DFT results

Within PBE, In2GaAl3N6 in P31m (-2.4% uniaxial strain along [0001]) is found to have a lattice parameter along the a axis of 5.723 Å, a lattice constant c of 5.230 Å, a density ρ of 5.197 g/cm³, a nearest-neighbor distance averaged over all atoms of 1.942 Å, a smallest first-neighbour distance of nitrogen of 1.872 Å and a maximum distance from N to its first-shell neighbors of 2.175 Å. Experiment gives unstrained Ge (4-layer polytype, P63/mmc) a highest zone-centre phonon of 299 cm⁻¹ (powder, Raman). hexagonal-diamond Ge (+2.4% uniaxial strain along [11-20]) was studied in GFN1-xTB (tight binding) (remark: without LO-TO splitting), where its highest phonon wavenumber at q = 0 (without LO–TO splitting) equals 229 cm^-1. Within r2SCAN, AuSbO₂ in R-3m, No. 166 (remark: doubtful: so small a gap may close between the k-points) is found to have a calculated E_gap of 0.04 eV. Within PBE+D3(BJ), HfSiSe in P4/nmm, No. 129 (on the lattice of HfSiTe) is found to have a density of states N(E) averaged over approximately EF ± 0.2 eV of 0.159 states/eV per atom, an elastic stiffness coefficient c11 of 169.9 GPa, an elastic stiffness coefficient c12 of 24.56 GPa, an elastic stiffness coefficient c13 of 7.74 GPa, an elastic stiffness coefficient c33 of -22.30 GPa and an elastic stiffness coefficient c44 of 32.59 GPa. In2AlAs2Sb in Imm2 (+2.4% uniaxial strain along [001]) was studied in r2SCAN, where its cell volume per atom equals 28.9 Å3/atom. KSnO₃ in P4mm, No. 99 was studied in PBEsol, where its E_f equals -1.27 eV atom⁻¹. Within PBE+D3(BJ), GaAlO₃ in R3m, No. 160 (-1% uniaxial strain along [1-100]) is found to have an average Poisson strain of 0.520 %. Within PET-OMat-S (machine-learned potential), Ge₂N₂O in Cmc2₁, No. 36 (+2.4% uniaxial strain along [001]) is found to have an energy difference ΔE with respect to the unstrained lattice of 5.576 meV/atom and a uniaxial stress (+ tensile, − compressive) of 5.230 GPa. NbNi9Al2 in P4/mmm (-0.75% uniaxial strain along [100]) was studied in optB88-vdW (remark: doubtful), where its density of states N(E) averaged over approximately EF ± 0.4 eV equals 0.528 states/eV per atom. Hf₃Ti₄N₇ in R-3m, No. 166 was studied in PBE, where its lattice parameter along the a axis equals 3.102 Å, its lattice constant c equals 53.00 Å, its density ρ equals 9.305 g/cm³, its nearest-neighbor distance averaged over all atoms equals 2.184 Å, its smallest first-neighbour distance of titanium equals 2.147 Å and its maximum distance from Ti to its first-shell neighbors equals 2.178 Å. Ta₂W₃CN₄ in P-6m2, No. 187 (-1% biaxial strain in the (11-20) plane) was studied in PET-OMat-S (machine-learned potential), where its cell volume per atom equals 10.6 Å3/atom. Within r2SCAN, TiGeO₄ in F-43m, No. 216 is found to have an E_f of -2.48 eV atom⁻¹. LiO₈ in C2/m, No. 12 (+2% biaxial strain in the (001) plane) was studied in PBE+D3(BJ), where its relative change in the (001) interplanar spacing equals -0.978 %. BaPbZr₂O₆ in Pmm2, No. 25 was studied in HSE06@PBE, where its calculated lowest direct band-gap energy E_dir equals 5.066 eV. Within PET-OMAD-S (machine-learned potential), ScTaIn₂As₂ in F222, No. 22 is found to have an E_f of -0.25 eV atom⁻¹. When unstrained Cu0.75Ni0.25 (alloy, Fm-3m) is measured, the band gap is 0 eV (metallic, no gap). Within PBEsol, NiCu₃ in C2/m, No. 12 (+2.25% biaxial strain in the (001) plane, other dimensions held) is found to have a calculated E_gap of 0.00 eV.